Calculated properties

GGA-PBEsol gives Mg2Hg4S2Te3Se (P1) a GH of 13.83 GPa, a modulus of elasticity (Hill average) of 37.66 GPa, a highest zone-center phonon frequency of the computed cell of 339.9 cm-1, a mixing enthalpy with respect to Cm MgHg2STe2 and Cm MgHg2SSe2 of -3.322 meV atom⁻¹, an isotropic Poisson ratio (VRH) of 0.362 and an aggregate compressional wave velocity VP of 3.143 km/s. r²SCAN gives CuAgAu2In2Al2Te8 (C2) an E_form of -0.3 eV/atom. vdW-DF gives the (010) surface of CaSn2S5 (P-1) (12.8 Å film) a calculated lowest direct band-gap energy E_dir of 0.908 eV. r2SCAN+rVV10 predicts that the (100) surface plane of CoPdSi (P4/nmm) (thickness t = 7.0 Å) has an average DOS within approximately ±0.2 eV of the Fermi level of 0.754 states/eV per atom. HSE gives the (110) surface of W5Ag2 (C2/m) (13.1 Å film) an average DOS within approximately ±0.2 eV of the Fermi level of 0.515 states/eV per atom. PET-OMat-S (machine-learned potential) predicts that the (11-20) surface plane of TlAsTe2 (R3m) (thickness t = 4.2 Å) has a γ_surf of 0.1 J m-2. r²SCAN predicts that La2CoZnBi (P4/mmm) has an average DOS within approximately ±0.4 eV of the Fermi level of 0.382 states/eV per atom. PET-OMAD-S (machine-learned potential) gives ScPd6Ga2 (C2/m) a cell volume per atom of 15 A^3/atom. HSE gives a neutral vacant As site (next to 3 Al and 1 Ga) in GaAl5As6 (P2) (24 atoms per supercell, pure elements as reference) (remark: doubtful: it includes the strain energy of another functional's geometry) a formation enthalpy of 4.3 eV. r²SCAN predicts that a P-for-As substitution (4-fold site) in SrNiAs2 (C2/c) (1 out of 16) has a substitutional energy of -0.1 eV. GGA-PBEsol predicts that a Sc-for-Zr substitution in ZrAl3 (C2/m) (1 out of 8) has an average DOS within approximately ±0.4 eV of the Fermi level of 0.263 states/eV per atom. HSE predicts that a Zn-for-B substitution in BaSb2B2O7 (R32) (1 out of 6) (remark: doubtful: the cell isn't fully relaxed) has a calculated widest gap in the density of states around EF of 3.068 eV and a calculated highest occupied to lowest unoccupied eigenvalue gap of 0.000 eV. HSE12 gives a (110) film of Ba2Zn (about 12 Å thick, with Sr for the outermost Ba) a calculated electronic band gap of 0.0 eV. MACE-MPA-0 (machine-learned potential) gives Mg3Ag2Ga4Al2 (P-3m1) a cell volume per atom of 19 A^3/atom. GGA-PBEsol predicts that the (110) surface plane of Sc5Ir4In (P4/mmm) (thickness t = 4.4 Å) has a vacuum work function of 3.7 eV. r²SCAN gives a Se-for-Br substitution in Rb2CuAuCl2Br4 (I4/mmm) (1 out of 12) a lattice parameter along the a axis of 7.488 Å, a c of 10.72 Å, an average bond length at the dopant site (2 nearest neighbors) of 2.493 Å and a per-atom volume change ΔV/V0 of -0.074 %. r2SCAN+rVV10 gives an I-for-S substitution (site 3 of 7) in TaW3S7Te (P1) (1 out of 14) an average DOS within approximately ±0.4 eV of the Fermi level of 0.175 states/eV per atom. HISS gives the (110) surface plane of thortveitite-type Ca2As2O7 (C2/m) (thickness t = 11.1 Å) (remark: doubtful: the cells may differ in a second way, such as a distortion that only some of them made, so their differences needn't come from the stated change) a CBM depth below vacuum of 1.8 eV. PBEsol+D3 predicts that an Al-for-Sn substitution (site 1 of 2) in NaLiSn2Br6 (R3) (1 out of 6) has a total magnetic moment per cell of 1 μ_B and a highest spin magnetic moment among all atomic sites of 0.606 μ_B. WC predicts that the (100) surface plane of Ti3Ge2 (P4/mbm) (thickness t = 13.5 Å) has a vacuum work function of 3.6 eV. HISS predicts that the (001) surface plane of YCu4P2 (P4_2/mnm) (thickness t = 9.4 Å) has a calculated electronic band gap of 0.0 eV. GW (G0W0 from r2SCAN) predicts that the (001) surface plane of Li2O (P4_2/mnm) (thickness t = 13.8 Å) (remark: doubtful) has a calculated electronic band gap of 5.6 eV. Measurements on bulk Li2O (Fm-3m) find an optical gap of 6.6 eV (optical absorption). GGA-PBEsol predicts that Au2SnSb (R3m) has a cell volume per atom of 23 A^3/atom. GGA-PBEsol predicts that a Ru-for-Co substitution (next to 4 Ag, 5 Co and 3 Cu) in Co3AgCu2 (Cm) (1 out of 18) has a substitutional energy of 0.6 eV.